Relaxed structures from a DFT study of InGaZnO4 (R3m) with La on 6.25% of the Zn sites (7.7×10²⁰ cm⁻³); crystal with Ga and Zn in separate layers, periodic array of neutral dopants, at the undoped r2SCAN lattice

They can include metastable forms, forms that only their symmetry keeps from distorting, and reference structures, such as a clean host or a free molecule. Many lattices were held, and may come from another functional.

A doped cell (16 Ga, 16 In, 1 La, 64 O and 15 Zn atoms), relaxed in r2SCAN on the undoped crystal's lattice:
112
Lattice="-6.6213 3.8228 8.5883 6.6213 3.8228 8.5883 0 7.6456 -8.5883" pbc="T T T"
O 0 7.658 -6.075
O 0 3.762 -4.177
O -1.708 6.72 -4.177
O 1.708 6.72 -4.177
O -3.312 9.559 -4.09
O 0 9.609 -4.122
O 3.312 9.559 -4.09
In 0 7.683 -3.227
O 0 5.734 -2.32
O -1.622 8.564 -1.995
O 1.622 8.564 -1.995
La 0 5.734 -0.111
Zn -1.697 8.692 -0.037
Zn 1.697 8.692 -0.037
O 0 1.938 0.538
O -3.287 7.632 0.538
O 3.287 7.632 0.538
O -4.969 10.511 0.541
O 4.969 10.511 0.541
O -1.855 4.663 0.622
O 1.855 4.663 0.622
O 0 7.876 0.622
O -1.658 10.543 0.564
O 1.658 10.543 0.564
O 0 5.734 2.441
Ga 0 1.925 2.511
O -1.662 2.845 2.54
O 1.662 2.845 2.54
O -3.333 5.74 2.54
O 3.333 5.74 2.54
Ga -3.299 7.639 2.511
Ga 3.299 7.639 2.511
O -4.955 8.595 2.513
O -1.671 8.618 2.54
O 1.671 8.618 2.54
O 4.955 8.595 2.513
Ga -4.949 10.523 2.485
Ga -1.654 10.523 2.544
Ga 1.654 10.523 2.544
Ga 4.949 10.523 2.485
O -3.295 11.478 2.49
O 0 11.469 2.523
O 3.295 11.478 2.49
Ga -1.703 4.751 2.594
Ga 1.703 4.751 2.594
Ga 0 7.701 2.594
O -4.966 4.776 4.498
O -1.641 4.787 4.507
O 1.641 4.787 4.507
O 4.966 4.776 4.498
O -3.265 7.619 4.466
O 0 7.63 4.507
O 3.265 7.619 4.466
O -1.653 10.514 4.498
O 1.653 10.514 4.498
O 0 13.38 4.493
In -4.933 8.583 5.361
In 4.933 8.583 5.361
In -1.659 2.864 5.571
In 1.659 2.864 5.571
In -3.315 5.733 5.571
In 0 5.734 5.613
In 3.315 5.733 5.571
In -1.656 8.606 5.571
In 1.656 8.606 5.571
In -3.307 11.47 5.56
In 0 11.471 5.56
In 3.307 11.47 5.56
O -3.311 3.823 6.62
O 0 3.811 6.63
O 3.311 3.823 6.62
O -4.982 6.738 6.593
O -1.665 6.696 6.63
O 1.665 6.696 6.63
O 4.982 6.738 6.593
O -3.36 9.546 6.593
O 3.36 9.546 6.593
O 0 9.557 6.62
O -1.659 12.422 6.619
O 1.659 12.422 6.619
Zn -3.305 3.826 8.582
Zn 0 3.835 8.597
Zn 3.305 3.826 8.582
Zn -4.908 6.609 8.551
Zn 4.908 6.609 8.551
Zn -1.645 6.684 8.597
Zn 1.645 6.684 8.597
Zn -3.211 9.548 8.551
Zn 3.211 9.548 8.551
Zn 0 9.55 8.582
Zn -1.66 12.421 8.573
Zn 1.66 12.421 8.573
O 0 11.471 9.129
O -3.286 5.717 9.152
O 0 5.734 9.158
O 3.286 5.717 9.152
O -1.628 8.589 9.152
O 1.628 8.589 9.152
Ga -3.301 5.73 11.132
Ga 0 5.734 11.13
Ga 3.301 5.73 11.132
O -1.655 6.689 11.111
O 1.655 6.689 11.111
Ga -1.647 8.595 11.132
Ga 1.647 8.595 11.132
O 0 9.538 11.078
Ga 0 11.449 11.074
In -1.653 6.689 14.149
In 1.653 6.689 14.149
In 0 9.553 14.148
O 0 7.649 15.208
Zn 0 7.651 17.161
